compound; space group; system; measured; functional; remark; result
HfNbCSb; P-3m1; -; -; PET-OMAD-S (machine-learned potential); -; "elastic stiffness constant C44 109.0 GPa; Voigt-Reuss-Hill Poisson ratio ν_VRH 0.283; longitudinal sound velocity vl (polycrystalline) 5.093 km s⁻¹; isotropic aggregate VS 2.799 km s⁻¹; Debye characteristic temperature from elastic data 366.8 K"
barium indium oxide (Ba₃In₂O₆); I4/mmm, No. 139; +1.5% uniaxial deformation along [100]; -; optB88-vdW; -; directional harmonic mean hole mass ⟨1/mh*⟩⁻¹ 1.022 m₀
Na₃TeF; Pm-3m, No. 221; ε_biax = +1.5% in the (001) plane, all other strains zero; -; GGA-PBEsol; -; me* 0.23 m₀
N₂O; Pnma, No. 62; pressurized to 8 GPa; -; r2SCAN+D3(BJ); -; mean atomic volume 10.7 Å^3/atom
VIrSe4; C2/m; -; -; PBEsol+DMFT; -; "largest lasting magnetic moment of any d shell in the paramagnetic regime 1.065 μ_B; largest instantaneous d-shell magnetic moment 2.034 μ_B; quasiparticle mass renormalisation 1.798"
Sc4S3; Cmmm; -1.5% biaxial strain in the (001) plane; -; PET-OMat-S (machine-learned potential); -; "ΔE vs. the undeformed cell 4.223 meV per atom; ⟨σ∥⟩ (tension positive) -2.387 GPa"
In₃Al₃As₅Sb; P3m1, No. 156; -; -; HSE; -; computed VBM–CBM gap 0.20 eV
Sc₂VPO₈; I-4m2, No. 119; pressurized to 3 GPa; ScV0.5P0.5O4 (alloy, I41/amd) at ambient pressure: band gap 3.46 eV (295 K, diffuse reflectance); HSE; -; computed VBM–CBM gap 4.56 eV
tantalum hafnium carbide (Ta₂HfC); P6₃/mmc, No. 194; pressurized to 15 GPa; -; LDA; -; density of electronic states g(E) within roughly 0.2 eV on either side of the Fermi level 0.850 states/eV per atom
Ti-Ta-Ru-Ga compound TiTaRu₂Ga₄; P4mm, No. 99; -; -; r²SCAN; -; mean atomic volume 15.8 Å^3/atom
cadmium titanium oxide (CdTiO₃); Pnma, No. 62; -; band gap 2.8 eV (powder, diffuse reflectance); HSE; -; computed VBM–CBM gap 3.75 eV
C₈H₂₆Al₂N₄; P-1, No. 2; pressurized to 3 GPa; -; r2SCAN+D3(BJ); doubtful; directional harmonic mean hole mass ⟨1/mh*⟩⁻¹ 3.036 m₀
neodymium nickel oxide (Nd₂NiO₄); I4/mmm, No. 139; -; -; PBEsol+SOC; -; net spin moment 0.74 μ_B/atom
NaMgAsO₄; I-4, No. 82; -; -; HSE; -; mean atomic volume 15.4 Å^3/atom
3R-Ta₂CS₂; R-3m, No. 166; (0001) in-plane biaxial strain of +2%; -; HISS; -; computed VBM–CBM gap 0.00 eV
Ge₃Sb₂Se₃Te₃; R3m, No. 160; -; -; SCAN+rVV10; -; density of electronic states g(E) within roughly 0.4 eV on either side of the Fermi level 0.209 states/eV per atom